First-principles data

Calculations on ordered Hg0.2Cd0.8Te (R3m) with HSE06+D3 yield a heat of formation of -0.4 eV/atom.

With r2SCAN, we obtain for ordered ScSn0.5Ge0.5 (C2/m) a V/N of 21 Å3/atom.

With HSE06, we obtain for Mg2Si3(BF4)4F12 (P3) a calculated band gap of 10.1 eV.

With r2SCAN, we obtain for Sc8O7 (P2/c) a theoretical density of 4.37 g/cm³, an energy of cohesion of 6.41 eV/atom and a density of states at the Fermi level of 0.354 per eV per atom.

Calculations on magnesium aluminate (I-42d) with r2SCAN yield an ion-clamped dielectric constant (r²SCAN) of 2.76. In the lab, MgAl2O4 (Fd-3m) shows an electronic permittivity of 2.77 (300 K, infrared reflectance).

With r2SCAN, we obtain for CsSr4YAs4 (C2/m) a heat of formation of -1.1 eV/atom.

Calculations on the (100) surface of K2Cu2TiTe4 (P42/mcm) with r2SCAN yield a surface energy of 0.3 J m⁻².

With r2SCAN, we obtain for BaGeO2 (P1) a heat of formation of -2.3 eV/atom.

With HSEsol, we obtain for CsIn(AsO4)F (Pna21) a heat of formation of -1.9 eV/atom.

With r2SCAN, we obtain for PdSi3 (Cmcm) a heat of formation of -0.2 eV/atom.

With r2SCAN, we obtain for FeSe2 (I-42d) a B_0 of 18 GPa. Experimentally, FeSe2 (marcasite-type orthorhombic, Pnnm) has a bulk modulus of 114.1 GPa (single crystal, 300 K, single-crystal X-ray microdiffraction in diamond anvil cell).

With r2SCAN, we obtain for CuMgMo2N3 (P2/m) a theoretical density of 7.53 g/cm³, an energy relative to the most stable decomposition products of 61 meV/atom, an energy of cohesion of 5.17 eV/atom and a density of states at the Fermi level of 0.18 per eV per atom.

Calculations on MgNpTiO6 (P-31c) with r2SCAN yield a net spin moment of 0.0 μB per atom.

Calculations on Mg7MnV2O10 (C2/m) with r2SCAN+U yield a largest site-resolved magnetic moment of 4.18 μ_B, a magnetisation μ_0M of 0.00 T and an energy of the lowest non-ferromagnetic order relative to the ferromagnetic state of -148 meV per magnetic atom.

Calculations on CoRhSi (Pnma) with r2SCAN yield a V/N of 12 Å3/atom.

Calculations on CoPd5ZnS2(118) (I-4m2) with r2SCAN yield a surface energy of 1.1 J m⁻².

Calculations on defect chalcopyrite zinc gallium selenide(102) with r2SCAN yield a surface energy of 0.5 J m⁻².

Calculations on Ag2Cu2O2(SeO3) (P-1) with r2SCAN+rVV10 yield a heat of formation of -0.6 eV/atom.

Calculations on AgGa4P3Se2 (C2) with r2SCAN+rVV10 yield a calculated band gap of 0.8 eV.

Calculations on SrPdSi(421) (P213) with r2SCAN yield a surface energy of 1.1 J m⁻².

With r2SCAN+U, we obtain for RbFeRh2O6 (R-3) a calculated band gap of 0.0 eV.

With r2SCAN, we obtain for WOs(100) (Pmma) a surface energy of 2.7 J m⁻².

With r2SCAN, we obtain for cesium acetylide (P-62m) a net spin moment of 0.0 μB per atom.

Calculations on V4N3 (Pbam) with r2SCAN yield a B_0 of 253 GPa.